Calculations on tungsten diphosphide [C2/m, #12] ([100] axis strained uniaxially by -3%) with DFT (PBEsol) yield a computed band gap of 0.00 eV. As measured, unstrained WP2 (Cmc21) has a band gap of 0 eV (a metal, no gap). Calculations on AuCd<sub>4</sub> [I4/mmm, #139] with DFT (PBEsol) (remark: without LO-TO splitting) yield a highest zone-center phonon of 146 cm-1. Calculations on Heusler FeCo<sub>2</sub>Ge [Fm-3m, #225] (+1.6% strain along the [111] axis, no transverse cell relaxation) with r2SCAN meta-GGA yield a computed band gap of 0.00 eV. With r2SCAN+D4, we obtain for ordered Al<sub>0.5</sub>Ga<sub>0.5</sub>Se<sub>2</sub> [P1, #1] (remark: doubtful: it includes the strain energy of another functional's geometry) an energy of mixing from GaSe2 and AlSe2 in the P-1 structure of 1.715 meV/atom. Calculations on YInS<sub>2</sub> [R-3m, #166] with MACE-MPA-0 (machine-learned potential) yield a shear modulus (Hill average) of 21.78 GPa, a Young's modulus (Hill average) of 54.12 GPa, an elastic constant C11 of 75.97 GPa, an elastic constant C12 of 15.20 GPa, an elastic constant C13 of 16.01 GPa and an elastic constant C33 of 69.40 GPa. With DFT (PBEsol), we obtain for Ca<sub>2</sub>MgSnN [P4/mmm, #123] a lowest optical phonon at the zone centre (negative if imaginary) of 70.91 cm⁻¹. With DFT (PBEsol), we obtain for MgTaNi2 [Fm-3m] a density of states within about 0.2 eV of the Fermi level of 0.865 states/eV per atom, a mean Fermi velocity of 3.164 10⁵ m/s, a shear modulus (Hill average) of 67.11 GPa, a Young's modulus (Hill average) of 178.0 GPa, an elastic constant C11 of 231.5 GPa and an elastic constant C12 of 140.1 GPa. Calculations on β-gallium selenide [P6<sub>3</sub>/mmc, #194] ((10-10)-plane biaxial strain: +1%) with DD-RSH-CAM yield a computed band gap of 2.34 eV. Experiment gives unstrained GaSe (P63/mmc) a band gap of 2.0 eV.